First-principles data

Zn3Cd2S2Te3 (R3m, No. 160), (0001) in-plane biaxial strain of +2.4%
functional: DFT-PBEsol
computed minimum direct band gap: 0.221 eV

SnSi3 (R3m, No. 160)
functional: hybrid DFT (HSE06)
computed minimum direct band gap: 0.976 eV

AlGaScN3 (Imm2, No. 44), (001) in-plane biaxial strain of -2%
functional: TASK
computed minimum direct band gap: 2.750 eV

CuGaSeTe (Cc)
functional: hybrid DFT (HSE06)
computed minimum direct band gap: 1.313 eV
hole eff. mass (directional harmonic avg.): 0.241 mₑ
measured: CuGaSeTe (I-42d): band gap = 1.4 eV (film, optical transmittance and reflectance)

Ga2InB2P5 (R3m, No. 160)
functional: hybrid DFT (HSE06)
computed minimum direct band gap: 0.861 eV
hole eff. mass (directional harmonic avg.): 0.337 mₑ

AuK3C4N4 (R3c, No. 161)
functional: DFT-PBEsol
computed minimum direct band gap: 4.495 eV

AgLaPbSeTe2 (Cmcm, No. 63)
functional: hybrid DFT (HSE06)
computed minimum direct band gap: 1.810 eV

WCaBa2O6 (C2/m, No. 12), -2% axial strain in the [001] direction
functional: DD-r²SCANH
computed minimum direct band gap: 5.295 eV
measured: unstrained WCaBa2O6 (I4/m): optical gap = 3.6 eV (at room temperature, from the onset of optical absorption)

chalcopyrite GaCuSe2
functional: r²SCAN0
computed minimum direct band gap: 2.228 eV
measured: band gap = 1.63 eV

HgNa2Se2 (I4/mmm, No. 139), +1.6% (001) biaxial strain, out-of-plane dimension fixed
functional: GLLB-SC
computed minimum direct band gap: 2.974 eV

BiBr3 (C2/m, No. 12)
functional: hybrid DFT (HSE06)
computed minimum direct band gap: 3.453 eV

Cs2MgPbTe4 (I-42m)
functional: PBEsol+D3
remark: doubtful: the gap is so narrow that the bands may be crossed or inverted
computed minimum direct band gap: 0.460 eV